Simulation summary

| Compound | Space group | measured | Functional | V/N [Å³/atom] |
|---|---|---|---|---|
| Br7 Pb3 | C2/m, No. 12 | - | r²SCAN+rVV10 | 32.2 |
| Ti3Ge | P-62m | - | r²SCAN | 16.8 |
| Ge2 Ru5 Ti1 V2 | R-3m, No. 166 | - | r²SCAN | 13.5 |
| Al1 Li3 Se3 | Pm, No. 6 | - | r²SCAN | 20.8 |
| Al3 B1 O6 | Cm, No. 8 | - | r²SCAN | 10.5 |
| Ca2 I1 O4 P1 | P21/c, No. 14 | - | r²SCAN | 17.9 |
| Cl3 Ge1 Rb1 | P21/m, No. 11 | volume = 30.86 Å³/atom (diffraction) | r²SCAN+rVV10 | 29.6 |
| O4 S1 Sc4 Se1 | P-3m1, No. 164 | - | r²SCAN+rVV10 | 13.8 |
| Be1 Ir1 | Cmcm, No. 63 | - | PBE | 11.0 |
| Co2Ni3Al4 | Cmmm | - | r²SCAN | 11.7 |
| NaHf4P5 | C2/m | - | r²SCAN | 18.6 |
| Ni1 Sb1 Th1 | Pnma, No. 62 | - | r²SCAN | 22.9 |
| Al1 Mo1 Si1 | P3212, No. 153 | - | r²SCAN | 14.2 |
| P1 Ru4 Si1 | P4mm, No. 99 | - | r²SCAN | 13.7 |
| I6 Lu1 Rb3 | P21/c, No. 14 | - | r²SCAN+rVV10 | 45.2 |
| Rb2MgSiTe4 | I-42m | - | r²SCAN | 35.5 |
| F12 Pb2 Sr3 Tl2 | C2/m, No. 12 | - | r²SCAN | 18.6 |
| Bi2 Cu1 La1 | P4/nmm, No. 129 | - | r²SCAN | 26.9 |
| rhombohedral BiAlO3 | R3c | - | r²SCAN+rVV10 | 11.0 |
| Au1 Hf2 Ir1 Pt4 | P-62m, No. 189 | - | r²SCAN | 16.2 |
| Ca2 Ir1 | P42/mnm, No. 136 | - | PBE | 30.9 |
| Hg1 S1 Se1 Ta1 | P3m1, No. 156 | - | r²SCAN+rVV10 | 22.2 |
| Ca3NiCu2 | Cmcm | - | PBE | 23.4 |
| SnRu6Mo12Se24 | P-1 | - | r²SCAN+rVV10 | 21.1 |